Simulation summary

Ga2MoO5 (Pnnm, #58) was studied in DFT (r2SCAN), where its average volume per atom equals 12.7 Å3/atom.
Within r2SCAN+rVV10, NiIn2Sn3 (I4cm, #108) (spin polarization neglected) is found to have an average volume per atom of 24.2 Å3/atom.
Sc2CHF (P3m1) was studied in hybrid DFT (HSE06), where its calculated lowest direct bandgap equals 2.32 eV.
Within DFT (r2SCAN), Ba3CaGeN4 (P21/c, #14) is found to have an average volume per atom of 20.7 Å3/atom.
MnCo2As2 (P4mm) was studied in r2SCAN+rVV10, where its net magnetization equals 0.72 μB per atom.
Within r2SCAN+U, AgFe2CrOF8 (Pnma, #62) is found to have a largest atom-resolved magnetic moment of 3.96 Bohr magnetons, a volume magnetization μ0M of 0.00 T and an energetic preference for ferromagnetism over the lowest-lying alternative ordering of -119 meV per magnetic atom.
CoMoSe4 (P-3m1, #164) was studied in r2SCAN+rVV10, where its formation enthalpy equals -0.50 eV/atom.
Within DFT (r2SCAN), CaAu3BiF2 (Pm, #6) is found to have a calculated band gap Eg of 0.00 eV.
Within DFT (r2SCAN), CrZr4O8 (P21212, #18) is found to have an energetic preference for ferromagnetism over the lowest-lying alternative ordering of -563 meV per magnetic atom.
Within hybrid DFT (HSE06), Nd2Cu2O5 (Pbam, #55) (remark: 4f levels left out) is found to have a calculated lowest direct bandgap of 3.34 eV.
Within r2SCAN+rVV10, BiIn3Te6 (R-3m, #166) is found to have a density of 6.88 g/cm3, a formation energy ΔEcp relative to the most competing phases of 39 meV/atom, an E_coh of 2.89 eV/atom and an electronic density of states at the Fermi level N(EF) of 0.20 per eV per atom.
NaMgSb (F-43m, #216) was studied in DFT (r2SCAN), where its average volume per atom equals 27.8 Å3/atom. As measured, NaMgSb (P4/nmm) has a volume of 27.57 Å³/atom (diffraction).
Within DFT (r2SCAN), a (331)-oriented surface of antifluorite Rh2As is found to have a surface energy of 1.70 J/m².
RbBaLuSeO6 (F-43m, #216) was studied in hybrid DFT (HSE06), where its calculated band gap Eg equals 3.47 eV.
Within DFT (r2SCAN), Ag2OF (Pbam, #55) is found to have a calculated band gap Eg of 0.17 eV.
SrCuMn2O5 (P21/c) was studied in r2SCAN+U, where its calculated lowest direct bandgap equals 1.16 eV.
Within r2SCAN+U, Ga2CrO5 (Pnnm, #58) is found to have a density of 4.53 g/cm3 and a formation energy ΔEcp relative to the most competing phases of 96 meV/atom.
Ba5(BO3)3Br (C2221, #20) was studied in DFT (r2SCAN), where its compression modulus equals 65 GPa.
TiO(SO3) (I-4, #82) was studied in r2SCAN+U+rVV10, where its calculated lowest direct bandgap equals 2.75 eV.
Within DFT (r2SCAN), a (211)-oriented surface of ZrMnNi (Amm2, #38) is found to have a surface energy of 2.08 J/m².
Within DFT (r2SCAN), Hf2NbFe (P4/nmm, #129) is found to have a density of 11.75 g/cm3, a formation energy ΔEcp relative to the most competing phases of 69 meV/atom, an E_coh of 5.98 eV/atom and an electronic density of states at the Fermi level N(EF) of 0.87 per eV per atom.
Within DFT (r2SCAN), 6H-BaRuO3 (P63/mmc) is found to have a net magnetization of 0.40 μB per atom. Measurements on BaRuO3 (3C cubic perovskite, Pm-3m) find a saturation moment per atom of 0.16 μB.
Ca2RhSi (Amm2, #38) was studied in DFT (r2SCAN), where its formation enthalpy equals -0.63 eV/atom.
Li2CrVO4 (I-4m2, #119) was studied in r2SCAN+U, where its formation enthalpy equals -2.41 eV/atom.
CaCoCrWSe6 (P-31c, #163) was studied in DFT (r2SCAN) (remark: the magnetic order is undecided), where its net magnetization equals 0.10 μB per atom.
Fe3O4 (I212121) was studied in r2SCAN+U, where its formation enthalpy equals -1.63 eV/atom. Experiment gives Fe3O4 (cubic, Fd-3m) a formation enthalpy of -1117 kJ/mol (293 K).
Gd2Ge2O7 (P1, #1) was studied in a test of r2SCAN's magnetic order (no splitting calculated) (remark: not an altermagnet), where its average altermagnetic spin splitting (HSE06) equals 0.000 eV.
Sr2WO4S (Pbcm, #57) was studied in DFT (r2SCAN), where its density equals 5.00 g/cm3, its formation energy ΔEcp relative to the most competing phases equals 159 meV/atom and its E_coh equals 5.86 eV/atom.
Ti10RhSb5 (I422) was studied in DFT (r2SCAN), where its net magnetization equals 0.00 μB per atom.
LaV2Ag (P21/m) was studied in the learned potential PET-OMATPES, at its own relaxed structure and not DFT's, where its mean atomic volume of the MLFF-optimized structure equals 21.20 Å3/atom, its formation energy ΔEf with structures relaxed and evaluated by a machine-learned interatomic potential equals -0.100 eV/atom and its machine-learned force field energy above the hull of competing phases at MLFF-optimised geometries equals 39 meV/atom.
Within r2SCAN+U+rVV10, Cu3FeGa2Rh2O9 (P-6m2, #187) (remark: the magnetic order is undecided) is found to have a net magnetization of 0.00 μB per atom.
Within PBEsol+DMFT at 600 K with a fixed double counting, paramagnetic, D019 Mn3Ga is found to have a DMFT bandgap Eg in the PM phase of 0.0 eV, a maximum instantaneous local moment along a single axis (DMFT) of 3.51 Bohr magnetons and a maximum persistent local moment μ_loc (one Cartesian component, paramagnetic DMFT) of 3.30 Bohr magnetons. As measured, Mn3Ga (tetragonal DO22, I4/mmm) has a band gap of 0 eV (a metal, no gap).